{"formula": "hexagonal Pd2Ge", "xc": "LDA", "atomic volume [A^3/atom]": 14}
{"formula": "portlandite (calcium hydroxide)", "xc": "vdW-DF2", "formation enthalpy [eV per atom]": -2.1, "observed": "formation enthalpy = -987 kJ/mol (298 K)"}
{"formula": "L12 CrPt3", "sg": "Pm-3m", "xc": "revTPSS", "net magnetization [μ_B/atom]": 0.7, "observed": "saturation moment per atom = 0.545 μB (Cu3Au type, 0 K, ordered state)"}
{"formula": "L12 ZrRh3", "xc": "r²SCAN0", "T_Debye [K]": 479, "observed": "Debye temperature = 436 K (calorimetric)"}
{"formula": "perovskite potassium copper fluoride", "sg": "I4/mcm", "xc": "BLYP", "formation enthalpy [eV per atom]": -2.2}
{"formula": "tetragonal Na3PS4", "sg": "P-421c", "xc": "vdW-DF-cx", "formation enthalpy [eV per atom]": -0.9}
{"formula": "wolframite-type zinc tungstate", "xc": "r2SCAN", "remark": "without LO-TO splitting", "highest-frequency Γ mode without LO–TO splitting [cm^-1]": 901, "observed": "highest zone-centre phonon = 906.9 cm⁻¹ (wolframite, 298 K, highest Raman-active mode, Ag; infrared modes not listed, Raman spectroscopy)"}
{"formula": "LiBaF3", "sg": "Pm-3m", "xc": "revPBE+D3", "static relative permittivity": 17, "observed": "static permittivity = 11.71 (cubic)"}
{"formula": "TiOCl", "sg": "Pmmn", "xc": "PBE+D3", "spin contribution to the Ti magnetic moment [Bohr magnetons]": 0.00}
{"formula": "CsDyZnTe3", "sg": "Cmcm", "xc": "RPBE", "formation enthalpy [eV per atom]": -1.1}
{"formula": "trippkeite (copper(II) metaarsenite)", "xc": "PBE", "remark": "the highest of several in any direction", "zone-centre longitudinal optic mode frequency [cm^-1]": 722}
{"formula": "2H-molybdenum diselenide", "sg": "P6_3/mmc", "case": "geometry from r2SCAN plus rVV10 nonlocal correlation", "xc": "r²SCANh", "calculated VBM–CBM gap [eV]": 1.4, "observed": "band gap = 1.09 eV (indirect)"}
{"formula": "Na2CdGe2Se6", "sg": "Cc", "xc": "r2SCAN", "energy required to separate the solid into free neutral atoms [eV per atom]": 3.10}
{"formula": "pyrite-type zinc disulfide", "case": "r²SCAN-relaxed geometry", "xc": "G0W0 from r²SCAN, plus r²SCAN's shift by spin-orbit coupling", "calculated VBM–CBM gap [eV]": 2.7, "observed": "band gap = 2.7 eV"}
{"formula": "diamond-cubic germanium", "xc": "r²SCAN+D3", "second-order elastic constant C33 [GPa]": 129, "second-order elastic constant C44 [GPa]": 68.7, "second-order elastic constant C66 [GPa]": 68.7, "observed": "C44 = 66.66 GPa (single crystal, 298 K)"}
{"formula": "CsBi3Se5", "sg": "Pnma", "xc": "revTPSS", "atomic volume [A^3/atom]": 33, "observed": "volume = 32.86 Å³/atom (293 K, diffraction)"}
{"formula": "Heusler Mn2VGa", "sg": "Fm-3m", "xc": "HSE06", "net magnetization [μ_B/atom]": 1.3, "observed": "saturation moment per atom = 0.415 μB (L2_1)"}
{"formula": "PrPt", "sg": "Pnma", "xc": "r²SCANh", "formation enthalpy [eV per atom]": -1.3, "observed": "PrPt (Cmcm): formation enthalpy = -206.9 kJ/mol, or -1.072 eV/atom (298 K, high temperature calorimetry)"}
{"formula": "zinc-blende cadmium sulfide", "xc": "r2SCAN", "a [Å]": 5.878, "observed": "a = 5.82 Å (cubic, X-ray diffraction)"}
{"formula": "YFe3", "sg": "R-3m", "xc": "HSE06+D3", "atomic volume [A^3/atom]": 16}
{"formula": "thorium oxyselenide", "sg": "P4/nmm", "case": "r²SCAN-relaxed geometry", "xc": "CAM-B3LYP", "calculated smallest direct gap [eV]": 4.41, "observed": "band gap = 1.65 eV (single crystal, single-crystal optical absorption)"}
{"formula": "CaMg2Bi2", "sg": "P-3m1", "xc": "OFR2", "a [Å]": 4.714, "c [Å]": 7.603, "observed": "a = 4.733, c = 7.678 Å (CaAl2Si2 type, trigonal, 300 K, neutron powder diffraction)"}
{"formula": "PrNi5", "sg": "P6/mmm", "xc": "vdW-DF3-opt2", "v_L [km s⁻¹]": 5.24, "transverse sound velocity [km s⁻¹]": 2.75, "T_Debye [K]": 380, "observed": "Debye temperature = 230 K (hexagonal)"}
{"formula": "RbBiGeS4", "sg": "P2_1/c", "case": "geometry from r2SCAN plus rVV10 nonlocal correlation", "xc": "G0W0 and the Bethe-Salpeter equation, for the lowest exciton, which may be dark or indirect", "remark": "estimated for the indirect exciton, with the direct one at 2.81 eV", "calculated E_g (optical) [eV]": 2.70, "observed": "RbBiGeS4 (monoclinic): band gap = 2.23 eV"}
{"formula": "CuInTe2", "sg": "I-42d", "xc": "HSE06+D3", "T_Debye [K]": 204, "observed": "Debye temperature = 195 K (chalcopyrite)"}
{"formula": "WTe2", "sg": "Pmn21", "xc": "vdW-DF-cx", "remark": "without LO-TO splitting", "highest-frequency Γ mode without LO–TO splitting [cm^-1]": 234}
{"formula": "EuO", "sg": "Fm-3m", "xc": "PBEsol", "atomic volume [A^3/atom]": 15, "observed": "volume = 17.01 Å³/atom (diffraction)"}
{"formula": "bismuthinite (Bi2S3)", "sg": "Pnma", "xc": "r2SCAN", "remark": "the highest polar mode's", "transverse optical phonon frequency at the Γ point [cm^-1]": 305}
{"formula": "niobium iron antimonide half-Heusler", "xc": "HSE06+D3", "atomic volume [A^3/atom]": 16}
{"formula": "Heusler Ni2VGa", "xc": "MS2", "a [Å]": 5.731, "observed": "a = 5.806 Å (diffraction)"}
{"formula": "B20 manganese monosilicide", "xc": "vdW-DF3-opt2", "atomic volume [A^3/atom]": 11, "observed": "volume = 11.82 Å³/atom (diffraction)"}
{"formula": "Eu2W3O12", "sg": "C2/c", "xc": "r²SCANh", "a [Å]": 7.662, "b-axis length [Å]": 11.397, "c [Å]": 11.458, "unit-cell angle β [degrees]": 109.28}